Calculated properties

zinc blende cadmium monosulfide; vdW-DF3-opt2; longitudinal sound speed 4.10 km s⁻¹; transverse sound velocity v_t 1.84 km s⁻¹; θ_Debye 207 K; vs measured: CdS (P63mc): longitudinal speed of sound 4.5 km/s (300 K), transverse speed of sound 1.8 km/s (300 K), Debye temperature 215 K (from elastic constants, low-temperature limit, T = 0)
beryllonite (NaBePO4) (space group P21/c); PBE+D3; lattice parameter along the a axis 8.138 angstrom; unit-cell parameter b 7.789 angstrom; lattice constant c 16.376 angstrom; lattice angle β 119.74 degrees
MnPt (platinum manganese) (space group #123); rev-vdW-DF2 (remark: in its own antiferromagnetic order); net magnetization 0.00 Bohr magnetons per atom
Ba₂YCu₄O₈ (Y-124) (space group #65); rev-vdW-DF2; net magnetization 0.00 Bohr magnetons per atom
CdP₄ (cadmium tetraphosphide) (space group #14); PBE0; lattice parameter along the a axis 5.290 angstrom; unit-cell parameter b 5.166 angstrom; lattice constant c 7.640 angstrom; lattice angle β 99.01 degrees; vs measured: a = 5.27, b = 5.19, c = 7.66 Å (X-ray diffraction, on the paper's own axes)
chalcopyrite copper aluminium disulphide, on the r2SCAN structure; mTASK; theoretical band gap E_g 2.96 eV; vs measured: band gap 3.5 eV (optical absorption and thermoreflectance)
AlB2-type ZrB2 (space group P6/mmm); r2SCAN+D3; effective isotropic shear modulus μ 245 GPa; Young's modulus of a randomly oriented polycrystal 553 GPa; isotropic Poisson ratio ν 0.130; C11 592 GPa; C12 54.3 GPa; C13 125 GPa; vs measured: shear modulus 225 GPa (ceramic), Young's modulus 503 GPa (297 K), Poisson's ratio 0.144 (298 K), C11 567.8 GPa (single crystal, 300 K), C12 56.9 GPa (single crystal, 300 K), C13 121 GPa (hexagonal)
rock salt ytterbium(II) selenide; rVV10; lattice parameter along the a axis 5.873 angstrom; vs measured: a = 5.93 Å
cubic Laves phase PrPt₂; optB88-vdW; V/N 20.1 A^3/atom; vs measured: volume 19.09 Å³/atom (diffraction)
PbBiO₂Cl (space group #63); SCAN; lattice parameter along the a axis 5.638 angstrom; unit-cell parameter b 12.393 angstrom; lattice constant c 5.585 angstrom; vs measured: a = 5.627, b = 12.425, c = 5.575 Å (diffraction, on the paper's own axes)
NaVSi₂O₆ (space group #15); r2SCAN+D3; V spin moment 1.49 Bohr magnetons
grossite monocalcium dialuminate; DFT (r2SCAN); ΔE_f -3.32 eV atom⁻¹; vs measured: formation enthalpy -3994 kJ/mol (298 K)
caesium silver antimony chloride double perovskite (space group #225); r2SCAN+D3; lattice parameter along the a axis 10.642 angstrom; vs measured: a = 10.713 Å (powder X-ray diffraction)
NaCl-type cerium monosulfide; optB88-vdW; effective isotropic shear modulus μ 51.5 GPa; Young's modulus of a randomly oriented polycrystal 127 GPa; isotropic Poisson ratio ν 0.230; C11 226 GPa; C12 4.3 GPa; C13 4.3 GPa
Dy₄GaSbS₉ (space group #41), on the r2SCAN structure; DD-r2SCANH (remark: 4f levels left out); theoretical band gap E_g 3.41 eV; vs measured: band gap 2.58 eV (orthorhombic)
Pb₄Ga₄GeS₁₂ (space group #114); r2SCAN+D4; lattice parameter along the a axis 12.751 angstrom; lattice constant c 6.165 angstrom; vs measured: a = 12.673, c = 6.128 Å (tetragonal)